DFT results

tetragonal Mg$_{5}$Pd$_{4}$Pt in P4/mmm, No. 123, strained +1.12% in shear between [100] and [001] by DFT-PBEsol -> strain energy 0.464 meV/atom, shear stress 0.863 GPa
monoclinic Sn$_{3}$Hg$_{3}$Se$_{2}$Te$_{4}$ in C2/m, No. 12, C2/m ordering, 50% unlike pairs by MS0 (remark: doubtful: it includes the strain energy of another functional's geometry) -> energy relative to the Cm ordering -7.148 meV/atom
orthorhombic Mg$_{2}$AlSi$_{2}$ in Immm, No. 71, ε_[010] = -0.8%, uniaxial by DFT-r2SCAN -> unit cell dimension a 3.963 angstrom, b lattice parameter 5.501 angstrom, unit-cell edge length c 8.182 angstrom, crystallographic density D$_{x}$ 2.453 g/cm3, mean nearest-neighbor separation 2.567 angstrom, distance from aluminum to the closest atom in its first coordination shell 2.543 angstrom
hexagonal Y$_{3}$IrAl$_{3}$SnGe in P$\bar{6}$, No. 174, ε_[11$\bar{2}$0] = -0.75%, uniaxial by DFT-HSE06 -> average volume per atom 21 Å3/atom
rhombohedral Ta$_{2}$Mo$_{5}$ in R$\bar{3}$m, No. 166, +2% (10$\bar{1}$0) biaxial strain, out-of-plane dimension fixed by DFT-PBEsol -> DOS near E$_{F}$ (about ±0.2 eV) 0.476 states/eV per atom, strain energy 21.58 meV/atom, mean in-plane normal stress in the tension-positive convention 10.71 GPa
α-tantalum hemicarbide by PET-MAD-S 1.6 (machine-learned potential) -> average volume per atom 14 Å3/atom [measured: volume 13.77 Å³/atom (293 K, diffraction)]
monoclinic Sr$_{2}$LuNbO$_{6}$ in C2/m, No. 12 by DFT-PBEsol -> heat of formation -3.2 eV atom⁻¹
monoclinic SrBi$_{2}$O$_{4}$ in C2/m, No. 12 by DFT-r2SCAN (remark: doubtful: it includes the strain energy of another functional's geometry) -> heat of formation -1.9 eV atom⁻¹